Simulation summary

Bi2BrClO8Sb4 in #139, lattice fixed to that of In2Sb4O8BrCl
functional: HSE06
calculated energy gap: 1.58 eV

CCdMnSc2 in #123
functional: HSE12s
calculated energy gap: 0.00 eV

AuIO2Sr2 in #166
functional: HSEsol
calculated energy gap: 3.44 eV

Co3MnPd2 in #12
functional: HSE06
calculated energy gap: 0.00 eV

Ni6Rh3TaV2 in #12, +3% (100) biaxial strain
functional: HSE06
calculated energy gap: 0.00 eV

Pb4S3Te in #38
functional: MVS
calculated energy gap: 0.55 eV

S3Se3Sn2Ti in #146, +2% strain applied along the [11-20] axis
functional: PBEsol0
calculated energy gap: 1.37 eV

AlGaNi6Si4 in #191
functional: HISS
calculated energy gap: 0.00 eV

AuGaZr in #194
functional: HISS+SOC
calculated energy gap: 0.00 eV

Fe2Se3 in #148, nonmagnetic calculation
functional: HSE06
calculated energy gap: 0.00 eV

LuP5Y4 in #87, +1% (001) biaxial strain
functional: HSE06
calculated energy gap: 0.00 eV

C2O4Pb in #15
functional: vdW-DF2
calculated energy gap: 2.90 eV

Sr4SeTe3 in Cmmm, -1.2% uniaxial strain along [100]
functional: PBEsol+D3
calculated energy gap: 1.69 eV

AuBr3 in #14
functional: PBEsol+D3
calculated energy gap: 0.55 eV

wolframite-type GaO4Ta in #13
functional: HSE12
calculated energy gap: 5.63 eV
experimental value: band gap = 4.61 eV (powder, diffuse reflectance)

PbSnTe2 in #123, -0.75% (001) biaxial strain
functional: PBEsol
calculated energy gap: 0.00 eV

Mn2Pd4InSb in R-3m
functional: HSE06
calculated energy gap: 0.00 eV

Al4AsInP4 in #44
functional: B1WC
calculated energy gap: 2.03 eV

GaPdSc in #189
functional: HSE06
calculated energy gap: 0.00 eV

CuNiO2 in #166
functional: vdW-DF-C09
calculated energy gap: 0.00 eV
experimental value: CuNiO2 (phase not stated): band gap = 2.4 eV (sol-gel film on p-Si)

Cd2Hg3S5 in #160, -1.2% strain applied along the [1-100] axis
functional: r²SCAN
calculated energy gap: 0.29 eV

GeHgLi2S2Se2 in #42, +1% (001) biaxial strain
functional: HSE06
calculated energy gap: 2.08 eV

CaP2Pd4Si2Y in #99
functional: HSE12
calculated energy gap: 0.00 eV

GaTiZnZr in #119, -3.6% (001) biaxial strain, out-of-plane dimension fixed
functional: v2-sregTM
calculated energy gap: 0.00 eV